Computed values

We ran PBEsol on the (11-20) facet of C4VWZr2 in R3m (4.7 Å film) and found that its DOS near EF (about ±0.2 eV) is 0.543 states/eV per atom.

We ran SevenNet-0 (machine-learned potential) on a neutral Ti vacancy in TiAl2 in I41/amd (24-atom cell, Ti-rich) and found that its E_f is 1.80 eV.

When Sb_Ge in Ge2La6Se3Si in P-1 (1 in 6) is calculated with r2SCAN+rVV10, the substitutional energy is -1.21 eV.

When ZrIr2 in I41/amd is calculated with r2SCAN+SOC, the calculated band-gap energy is 0.00 eV. When ZrIr2 (Fd-3m) is measured, the band gap is 0 eV (a metal, no gap).